DFT results

Crystal	Space group	Case	measured	Functional	Remark	Result
Na2Ti2Sb2O	I4/mmm	-	a = 4.16, c = 16.558 Å (anti-K2NiF4 type, 150 K, powder neutron diffraction)	r2SCAN+rVV10	-	lattice parameter a 4.155 Å; unit-cell parameter c 16.388 Å
CsCl-type caesium auride	-	-	a = 4.258 Å (single crystal, single-crystal structure refinement)	PBE0	-	lattice parameter a 4.373 Å
Bi12TiO20	I23	-	volume 16.09 Å³/atom (293 K, diffraction)	DFT (PBEsol)	-	atomic volume 15.8 Å³/atom
spinel iron thiochromite	-	-	Debye temperature 250 K (cubic spinel, Moessbauer Debye temperature, Moessbauer spectroscopy)	BLYP	-	longitudinal sound speed 5.90 km s⁻¹; vT 3.32 km s⁻¹; T_Debye 416 K
gadolinium orthoaluminate perovskite	#62	-	static permittivity 19.5 (orthorhombic, microwave frequencies)	BLYP	-	total (electronic + ionic) dielectric constant 22.6
FeGe(OH)6	#1	-	-	HSE06+D3	D3 may have made this false	calculated bandgap 3.46 eV
double hexagonal close-packed lanthanum metal	-	-	-	BEEF-vdW	-	magnetic moment 0.00 Bohr magnetons per atom
TlHgCl3	#62	-	a = 9.16, b = 4.355, c = 14.04 Å (powder X-ray diffraction, on the paper's own axes)	rev-vdW-DF2	-	lattice parameter a 9.099 Å; b 4.332 Å; unit-cell parameter c 14.079 Å
BaEr2ZnO5	#62	-	volume 13.61 Å³/atom (diffraction)	DFT (PBE)	-	atomic volume 13.8 Å³/atom
Ba3Tb2P4S16	#60	-	-	vdW-DF2	-	ΔHf -1.27 eV per atom
Na3Si17	Fd-3m	-	-	r2SCAN+D3	-	atomic volume 19.6 Å³/atom
Ce3Al	P63/mmc	-	-	DFT (PBEsol)	-	spin magnetic moment of Ce 0.00 Bohr magnetons
delafossite copper(I) chromite	-	-	C11 242 GPa (experimental value quoted from Aktas et al.)	B3LYP	-	effective isotropic shear modulus μ 63.3 GPa; isotropic modulus of elasticity E 168 GPa; Poisson's ratio (polycrystalline average) 0.327; C11 242 GPa; C12 73.2 GPa; C13 114 GPa
Th3N4	R-3m	-	formation enthalpy -1315 kJ/mol (298 K)	MACE-MPA-0 (a learned potential that was trained on PBE), at its own relaxed structure and not DFT's	-	ΔHf -1.62 eV per atom
ErSi2 (erbium disilicide)	#191	-	-	DFT (PBEsol)	-	ΔHf -0.57 eV per atom
orthorhombic LuFeO3	#62	lattice parameters and atomic positions from r2SCAN+U	optical gap 2.06 eV (orthorhombic perovskite, powder, direct-transition Tauc fit, UV-vis absorbance)	HISS	-	calculated smallest direct gap 4.70 eV
Ca2Fe2O5 (dicalcium ferrite)	#62	-	-	BEEF-vdW	in its own antiferromagnetic order	magnetic moment 0.00 Bohr magnetons per atom
PtAs2	Pa-3	-	-	DFT-LDA	-	effective isotropic shear modulus μ 96.5 GPa; isotropic modulus of elasticity E 242 GPa; Poisson's ratio (polycrystalline average) 0.254; C11 342 GPa; C12 75.5 GPa; C13 75.5 GPa
Hg3AsS4Cl	#186	-	a = 7.451, c = 9.003 Å (hexagonal)	PBE+D3	-	lattice parameter a 7.518 Å; unit-cell parameter c 8.844 Å
K3CdB5O10	#14	-	-	DFT (r2SCAN)	-	cohesive energy per atom 5.69 eV per atom
bixbyite-type dithulium trisulfide	-	-	-	vdW-DF2	-	ΔHf -2.27 eV per atom
Ba2Cu3O4Cl2	#139	-	a = 5.517, c = 13.808 Å (diffraction)	revTPSS	-	lattice parameter a 5.508 Å; unit-cell parameter c 14.184 Å
CdSb-type zinc monoarsenide	-	geometry: r2SCAN	band gap 0.9 eV (diffuse reflectance)	QSGW	-	calculated bandgap 1.00 eV
permingeatite (Cu3SbSe4)	-	-	-	B3LYP	-	B0 51 GPa